DFT results

At the r²SCAN+D3(BJ) level, Ru2PtAl3 (Cmmm) shows a volume of 13.3 Å³/atom.

At the r2SCAN level, rhombohedral CsS2Sc (No. 160) shows a volume of 26.0 Å³/atom.

At the PET-OMat-S (machine-learned potential) level, Fe2As2SbP (C2/m) shows a volume of 15.8 Å³/atom.

At the MACE-MPA-0 (machine-learned potential) level, tetragonal Al4Fe5Ga (No. 123) shows a volume of 11.8 Å³/atom.

At the PBEsol level, monoclinic lutetium digermanate (No. 12) shows a volume of 13.5 Å³/atom. In experiments on Lu2Ge2O7 (P41212), the volume is 12.57 Å³/atom (diffraction).

According to SevenNet-l3i5 (machine-learned potential), V2FeNi3Zn6 (I4mm) has a volume of 12.7 Å³/atom.

According to r2SCAN, Rb2BaCd2SeS3 (Cm) has a volume of 32.2 Å³/atom.

According to PET-OMat-S (machine-learned potential), SmScSi (I4/mmm) has a volume of 23.8 Å³/atom. In experiments on it, the volume is 23.48 Å³/atom (diffraction).

At the GFN1-xTB (tight binding) level, Bi4STe4Se (Cm) shows a volume of 27.7 Å³/atom.

At the PBEsol level, Ti3Zr2C2N3 (C2/m) shows a volume of 10.7 Å³/atom.

According to PET-OMat-S (machine-learned potential), A-type samarium(III) oxide has a volume of 15.0 Å³/atom. Experimentally, Sm2O3 (C2/m) has a volume of 14.97 Å³/atom (diffraction).

At the r2SCAN level, monoclinic Ir2RhTe6 (No. 12) shows a volume of 24.2 Å³/atom.

According to PBEsol, tetragonal NO2TaZn (No. 140) has a volume of 11.3 Å³/atom.

At the SevenNet-l3i5 (machine-learned potential) level, monoclinic Co4FeGe (No. 12) shows a volume of 11.4 Å³/atom.

According to r2SCAN, rhombohedral Ca2In3MgSr2 (No. 160) has a volume of 31.3 Å³/atom.

According to r2SCAN, tetragonal Mg3RuSc4 (No. 123) has a volume of 21.8 Å³/atom.

According to r2SCAN, hexagonal Al3IrTa2 (No. 194) has a volume of 15.3 Å³/atom.

At the MACE-MPA-0 (machine-learned potential) level, trigonal strontium zincate (No. 152) shows a volume of 15.8 Å³/atom. In experiments on SrZnO2 (Pnma), the volume is 13.90 Å³/atom (diffraction).

At the r2SCAN level, orthorhombic AuMg3Pd5Zn3 (No. 44) shows a volume of 15.0 Å³/atom.

At the LDA level, 2H-SiC (P63mc) shows a volume of 10.2 Å³/atom. In the lab, it shows a volume of 10.34 Å³/atom (diffraction).

According to PBEsol, tetragonal B2CCo2Gd (No. 139) has a volume of 10.5 Å³/atom.

At the PBEsol level, In2Te (Cmcm) shows a volume of 30.2 Å³/atom.

According to r2SCAN, trigonal AuBi2Ni (No. 164) has a volume of 22.5 Å³/atom.

At the r2SCAN level, cubic Au12Cu3Zn (No. 229) shows a volume of 16.3 Å³/atom.